Simulation summary

Cs2Pb2Cl3Br3 in #47
functional: PBE
mh* (harmonic average over directions): 0.144 m₀

V3W4N7 in #156, uniaxially strained by +1.6% along [0001], zero transverse strain
functional: PET-OMat-S (machine-learned potential)
elastic strain energy: 5.470 meV/atom
σ (uniaxial, tension positive): 11.04 GPa

W2MoO9 in Cmmm
functional: PET-OMat-S (machine-learned potential)
K0: 164 GPa

WS2 (tungsten disulfide), two-dimensional structure
functional: optB88-vdW
calculated bandgap energy: 1.81 eV

SnS2 (tin disulfide), two-dimensional structure, in-plane strain: +4.5%, biaxial
functional: PBEsol
calculated bandgap energy: 1.53 eV

sulvanite-type copper niobium sulfide, -1% strain applied along the [001] axis
functional: PBEsol
mh* (harmonic average over directions): 0.746 m₀
elastic strain energy: 0.716 meV/atom
σ (uniaxial, tension positive): -1.048 GPa

Zr4GeSb7 in #6, +0.8% isotropic strain within the (001) plane
functional: PET-MAD-S 1.6 (machine-learned potential)
mean atomic volume: 23.8 Å3/atom

ordered Ge1.5Si1.5N4 in #9, +2% isotropic strain within the (100) plane
functional: PET-OMAD-S (machine-learned potential)
mean atomic volume: 11.8 Å3/atom

CoAg3 in #25
functional: EAM (force field)
remark: without LO-TO splitting
top zone-centre optical mode: 197 1/cm

Ti2NbN3 in #47
functional: TPSS
electronic density of states near the Fermi level (within about 0.4 eV): 0.437 states/eV per atom

NbSiC2 in #156, -1.5% strain applied along the [1-100] axis
functional: AM05
electronic density of states near the Fermi level (within about 0.4 eV): 0.409 states/eV per atom

CdHg4S5 in I-4m2, +4.5% uniaxial strain along [110], other dimensions held
functional: PBE
elastic strain energy: 9.770 meV/atom
σ (uniaxial, tension positive): 2.654 GPa

cubic perovskite lead titanate
functional: LDA
mean atomic volume: 11.7 Å3/atom
measured: PbTiO3 (P4mm): volume 12.68 Å³/atom (298 K, diffraction)

Co4GaGe3 in #146
functional: optB88-vdW
net spin moment: 0.13 μB/atom

Pt5PdGe2Si in #38, at p = 3 GPa
functional: PBEsol
lattice constant a: 3.535 Å
unit-cell edge length b: 11.36 Å
unit cell dimension c: 6.559 Å
crystal density: 15.83 g/cc
average distance from each atom to its closest neighbor: 2.479 Å

ZrNb3Si2Ge2 in #25
functional: r2SCAN
electronic density of states near the Fermi level (within about 0.2 eV): 0.452 states/eV per atom

L10 CoPt
functional: vdW-DF-C09
net spin moment: 1.09 μB/atom
measured: net moment 1.2 μB/atom

6R-CaSi2 in R-3m
functional: PBEsol
mean atomic volume: 21.3 Å3/atom
measured: CaSi2 (P-3m1): volume 22.25 Å³/atom (diffraction)

InP (indium phosphide) in #186, cell parameters taken from InAs
functional: PBEsol
remark: doubtful: the gap is so narrow that the bands may be crossed or inverted
calculated bandgap energy: 0.06 eV
measured: InP (P63mc): band gap 1.42 eV (nanostructure, 300 K, photoluminescence)

ordered Ta0.5Nb0.5P in #25, uniaxially strained by +1.6% along [010], zero transverse strain
functional: PBE
electronic density of states near the Fermi level (within about 0.2 eV): 0.173 states/eV per atom
elastic strain energy: 4.920 meV/atom
σ (uniaxial, tension positive): 6.208 GPa

Zn5Se2Te3 in I-4m2
functional: RPBE
remark: without LO-TO splitting
top zone-centre optical mode: 214 1/cm

GaAl2P2N in #44
functional: vdW-DF
formation energy: -0.65 eV per atom

Tl2CdGeTe4 in #121
functional: r2SCAN
remark: without LO-TO splitting
top zone-centre optical mode: 221 1/cm

HfGeZrTiO8 in I-4
functional: r2SCAN
calculated direct band gap: 3.943 eV